- HgZnTe2 in R3m, rhombohedral, In-on-Zn substitution (In_Zn), 1 in 7: r2SCAN unit-cell edge length a 4.508 Å, cell length c 22.36 Å, average of the 4 shortest interatomic distances from the doping site 2.872 Å, relative change in mean atomic volume 2.838 %
- silicon ditelluride, two-dimensional crystal: PBE unit-cell edge length a 3.786 Å, thickness between the outermost atoms 3.258 Å
- CdSb-type zinc monoarsenide: PBE unit-cell edge length a 5.745 Å, lattice parameter b 7.324 Å, cell length c 7.635 Å, calculated density 5.802 g cm⁻³, average nearest-neighbor distance ⟨dNN⟩ 2.480 Å, minimum interatomic distance 2.465 Å; vs observed: a = 5.679, b = 7.277, c = 7.559 Å (powder, X-ray diffraction, on the paper's own axes)
- InGaSeTe in P-6m2, hexagonal, Bi-on-Se substitution (Bi_Se), 25% Bi: PBE+D3(BJ) unit-cell edge length a 4.043 Å, cell length c 16.96 Å, average of the 3 shortest interatomic distances from the doping site 2.987 Å, relative change in mean atomic volume 1.301 %
- Co2Cu in P-3m1, trigonal, Ni-on-Co substitution (Ni_Co), 1 in 18: PBEsol unit-cell edge length a 2.464 Å, cell length c 6.104 Å, average of the 12 shortest interatomic distances from the doping site 2.465 Å, relative change in mean atomic volume 0.110 %
- RuIrO4 in P-42_1m, tetragonal: r2SCAN unit-cell edge length a 4.493 Å, cell length c 6.295 Å
- In4PAs3 in Pmm2: PBE unit-cell edge length a 4.336 Å, lattice parameter b 8.685 Å, cell length c 6.124 Å
- NiCo2S4 in I41/amd, Si substituting for Co, 1 in 8: PBE unit-cell edge length a 6.637 Å, cell length c 9.378 Å, average of the 6 shortest interatomic distances from the doping site 2.298 Å, relative change in mean atomic volume 1.333 %
- TlW6O18 in P6mm, hexagonal: PBEsol unit-cell edge length a 7.415 Å, cell length c 7.618 Å
- Li2AgAuO2 in Fmmm, orthorhombic: PBEsol unit-cell edge length a 3.840 Å, lattice parameter b 12.56 Å, cell length c 13.03 Å
- Sb2TeSe in P3m1, trigonal, Cl-on-Se substitution (Cl_Se) (site 1 of 3), 1 in 12: PBE+D3(BJ) unit-cell edge length a 4.211 Å, cell length c 22.69 Å, average of the 3 shortest interatomic distances from the doping site 2.924 Å, relative change in mean atomic volume 0.334 %
- InCuGa2O4 in P-6m2, hexagonal: PBEsol unit-cell edge length a 2.981 Å, cell length c 12.23 Å
- LiCdO2 in R-3m, rhombohedral: PBEsol unit-cell edge length a 3.198 Å, cell length c 14.67 Å, calculated density 5.801 g cm⁻³, average nearest-neighbor distance ⟨dNN⟩ 2.195 Å, minimum interatomic distance 2.174 Å
- body-centered cubic elemental tantalum, substitutional W dopant (W_Ta), 1 in 32: PBE unit-cell edge length a 3.316 Å, average of the 8 shortest interatomic distances from the doping site 2.829 Å, relative change in mean atomic volume -0.406 %
- InGa2Al3N6 in Cm, monoclinic: PBE unit-cell edge length a 11.92 Å, lattice parameter b 3.222 Å, cell length c 7.658 Å
- ScZnInO4 in R3m, Sn substituting for In, 1 in 4: PBEsol unit-cell edge length a 3.409 Å, cell length c 26.55 Å, average of the 6 shortest interatomic distances from the doping site 2.162 Å, relative change in mean atomic volume 0.944 %
- HfSnSe4, two-dimensional crystal: PBE unit-cell edge length a 3.781 Å, lattice parameter b 6.745 Å, average nearest-neighbor distance ⟨dNN⟩ 2.707 Å, thickness between the outermost atoms 3.187 Å, mean Hf–neighbor distance (6 nearest neighbors) 2.701 Å
- Ge5Si7 in Cm, monoclinic, Al-on-Si substitution (Al_Si) (site 2 of 7), 14.3% Al: PBEsol unit-cell edge length a 13.16 Å, lattice parameter b 3.911 Å, cell length c 11.19 Å, average of the 4 shortest interatomic distances from the doping site 2.475 Å, relative change in mean atomic volume 2.072 %
- Ge3C in P3m1, trigonal, Sb-on-Ge substitution (Sb_Ge) (next to 4 Ge), 1 in 27: PBEsol unit-cell edge length a 3.611 Å, cell length c 6.165 Å, average of the 4 shortest interatomic distances from the doping site 2.545 Å, relative change in mean atomic volume 1.919 %
- cubic Laves phase ScAl2, Zr-on-Sc substitution (Zr_Sc), 1 in 8: r2SCAN unit-cell edge length a 7.547 Å, average of the 16 shortest interatomic distances from the doping site 3.153 Å, relative change in mean atomic volume -0.384 %
- GeSiCSn in R3m, rhombohedral: PBE unit-cell edge length a 3.769 Å, cell length c 18.56 Å
- NbWS4 in Pmmn, orthorhombic: PBE+D3(BJ) unit-cell edge length a 3.230 Å, lattice parameter b 11.94 Å, cell length c 5.606 Å, calculated density 6.220 g cm⁻³, average nearest-neighbor distance ⟨dNN⟩ 2.417 Å, average interlayer spacing 5.971 Å
- Li2TaNbO6 in R3, rhombohedral, Sn-on-Nb substitution (Sn_Nb), 1 in 4: PBEsol unit-cell edge length a 5.148 Å, cell length c 13.85 Å, average of the 6 shortest interatomic distances from the doping site 2.056 Å, relative change in mean atomic volume 0.791 %
- Ba2LaNbO6 in C2/m, monoclinic, Cl-on-O substitution (Cl_O) (5-fold site), 8.33% Cl: PBEsol unit-cell edge length a 10.71 Å, lattice parameter b 6.012 Å, cell length c 6.146 Å, d_avg (doped site to nearest atom) 2.619 Å, relative change in mean atomic volume 5.631 %
- AlB4N4P in R3m, Si substituting for B (site 4 of 4), 1 in 16: PBE unit-cell edge length a 2.819 Å, cell length c 35.59 Å, d_avg (doped site to nearest atom) 1.707 Å, relative change in mean atomic volume 1.797 %
- Pb4Zn2SeTe5 in Pm, monoclinic, P-on-Te substitution (P_Te) (site 4 of 5), 10% P: PBE unit-cell edge length a 7.669 Å, lattice parameter b 4.414 Å, cell length c 12.15 Å, average of the 4 shortest interatomic distances from the doping site 2.823 Å, relative change in mean atomic volume -3.395 %
- LaIn3 in Pm-3m, cubic: PBE unit-cell edge length a 4.793 Å; vs observed: a = 4.739 Å
- SrMg2N2 in P-3m1, trigonal: PBE unit-cell edge length a 3.639 Å, cell length c 6.397 Å, calculated density 3.717 g cm⁻³, average nearest-neighbor distance ⟨dNN⟩ 2.294 Å, minimum interatomic distance 2.177 Å; vs observed: a = 3.622, c = 6.359 Å
- actinium, thin film exposing the (110) face, about 10 Å thick: PBEsol unit-cell edge length a 3.910 Å, lattice parameter b 5.530 Å, average nearest-neighbor distance ⟨dNN⟩ 3.818 Å, thickness between the outermost atoms 7.625 Å
- Pb2ZrTiO6 in Imm2: PBE unit-cell edge length a 5.806 Å, lattice parameter b 8.098 Å, cell length c 5.917 Å
- Ga3P2Sb in Imm2: PBEsol unit-cell edge length a 3.995 Å, lattice parameter b 11.98 Å, cell length c 5.656 Å, calculated density 4.818 g cm⁻³, average nearest-neighbor distance ⟨dNN⟩ 2.396 Å, mean P–neighbor distance (4 nearest neighbors) 2.376 Å
- WMoS2Te2 in P3m1: PBE+D3(BJ) unit-cell edge length a 3.318 Å, cell length c 12.80 Å